DFT results

Formula & Symmetry & Case & lab value & Method & Remark & Result \\
\hline
FeMn$_{2}$CSn & P4/mmm, #123 & - & - & LDA & - & average DOS within approximately ±0.2 eV of the Fermi level 1.034 states/eV per atom; spin polarization around the Fermi energy -41.88 %; largest local magnetic moment (spin contribution) 1.081 μ_B \\
Bi$_{2}$Te$_{2}$Se & - & 2D slab, biaxial in-plane strain ε = +2.4% & - & PBE & - & calculated smallest valence-to-conduction band gap at the same k-point 1.072 eV \\
Pd & Fm$\bar{3}$m, #225 & P = 5 GPa & Pd (Fm-3m) at ambient pressure: volume 14.75 Å³/atom (diffraction) & GFN1-xTB (tight binding) & - & average volume per atom 15.4 Å3/atom \\
Si2CGe & P-4m2 & - & - & PBE & - & formation energy per atom 0.32 eV per atom \\
Mo$_{3}$WS$_{6}$Se$_{2}$ & Pm, #6 & - & - & PBE+D3(BJ) & - & hole conductivity effective mass (directional harmonic mean) 0.751 m_e \\
Co$_{4}$GeSn & P$\bar{6}$m2, #187 & P = 7.5 GPa & - & PBEsol & - & average volume per atom 11.8 Å3/atom \\
BiNbCl8 & C2/m & - & - & PET-OMat-S+D3(BJ) (machine-learned potential) & - & average volume per atom 28.4 Å3/atom \\
Cd$_{2}$SSe & P3m1, #156 & P = 1.5 GPa & - & Stillinger-Weber (force field) & - & average volume per atom 25.6 Å3/atom \\
Co$_{3}$IrSi$_{4}$ & R3, #146 & - & - & MACE-MPA-0 (machine-learned potential) & without LO-TO splitting & top zone-centre optical mode 414 1/cm \\
In2SeS & - & sheet, +2.4% biaxial strain in its plane & - & HSE06@PBE & - & calculated bandgap 1.90 eV \\
BaBr2 & Fm-3m & on the lattice of BaCl2 & - & PBEsol & - & ε(0) 6.5 \\
W2S3Se & P3m1 & - & - & r2SCAN+rVV10 & - & formation energy per atom -0.87 eV per atom \\
CsMgF3 & Pm-3m & - & - & r2SCAN & - & ε(0) 7.1 \\
SnGe$_{5}$Si$_{2}$ & P3m1, #156 & ordered P3m1 structure with 10% unlike-atom pairs & - & r2SCAN & - & calculated bandgap 0.00 eV \\
Sn4GeSi3 & Pmm2 & - & - & GFN1-xTB (tight binding) & - & average volume per atom 27.4 Å3/atom \\
HfZrO4 & P-4m2 & -0.8% biaxial strain in the (110) plane & - & GW (G0W0 from PBE) & - & calculated smallest valence-to-conduction band gap at the same k-point 5.963 eV \\
rhombohedral SSeTe₂Zn₄ & R3m & - & - & LAK & - & calculated bandgap 1.05 eV \\
Tl$_{4}$AuNiLa & Pnma, #62 & - & - & PBE & - & average volume per atom 24.3 Å3/atom \\
Co3NiSi8 & Cmmm & -0.8% biaxial strain in the (001) plane & - & GFN1-xTB (tight binding) & - & average volume per atom 13.8 Å3/atom \\
hexagonal AlGaIn₂O₆ & P6̄m2 & - & - & r2SCAN & without LO-TO splitting & top zone-centre optical mode 740 1/cm \\
Nb$_{3}$HfO$_{8}$ & Immm, #71 & biaxially strained by +3.6% in the (010) plane & - & r2SCAN & - & average volume per atom 12.6 Å3/atom \\
GeSi$_{2}$N$_{4}$ & Pm, #6 & +2% biaxial (001) strain at constant perpendicular cell length & - & PBE & doubtful & energy difference ΔE with respect to the unstrained lattice 12.83 meV/atom \\
Al$_{3}$GaN$_{4}$ & Pm, #6 & -3% uniaxial strain parallel to [100] & - & PBE & - & effective mass of electrons 0.28 m_e \\
WMoCo2Al4 & Pmm2 & +0.5% biaxial strain in the (001) plane & - & PBE & not the ground state & average DOS within approximately ±0.2 eV of the Fermi level 0.812 states/eV per atom; spin polarization around the Fermi energy 5.57 %; largest local magnetic moment (spin contribution) 1.023 μ_B; energy difference ΔE with respect to the unstrained lattice 0.581 meV/atom; half-trace of the in-plane stress tensor (compression negative) 1.276 GPa \\
Ge$_{2}$Sn$_{3}$SiN$_{8}$ & Pm, #6 & biaxially strained by +0.75% in the (100) plane & - & PBE & - & effective mass of electrons 0.17 m_e \\
AlScN$_{2}$ & P4/mmm, #123 & +1.6% biaxial (100) strain at constant perpendicular cell length & - & PBE+D2 & - & calculated bandgap 0.73 eV \\
FeGeSi & Fmmm & - & - & PBEsol & - & cell length a 4.787 Å; b lattice parameter 7.994 Å; c-axis length 8.078 Å; theoretical density 6.728 g cm⁻³; mean nearest-neighbour distance 2.436 Å; minimum first-shell distance around Ge 2.464 Å \\
Mo$_{2}$TiZrSi$_{4}$ & Pmm2, #25 & uniaxially strained by +2% along [001], zero transverse strain & - & PBEsol & - & average DOS within approximately ±0.2 eV of the Fermi level 0.624 states/eV per atom \\
Cd$_{4}$CaSrAs$_{4}$ & C2/m, #12 & - & - & PET-OMAD-S (machine-learned potential) & - & bulk elastic modulus 51 GPa \\
W$_{3}$NbSe$_{8}$ & Pmm2, #25 & - & - & GFN1-xTB (tight binding) & - & average DOS within approximately ±0.4 eV of the Fermi level 0.303 states/eV per atom \\
Pt$_{3}$LaB & P6/mmm, #191 & - & - & PW91 & - & formation energy per atom -0.73 eV per atom \\
PtNi3Ge2Si2 & Pm & +1% biaxial strain in the (100) plane & - & PBE & - & longest Pt–neighbour distance in the first coordination sphere 2.888 Å; strain perpendicular to the (100) plane -0.944 % \\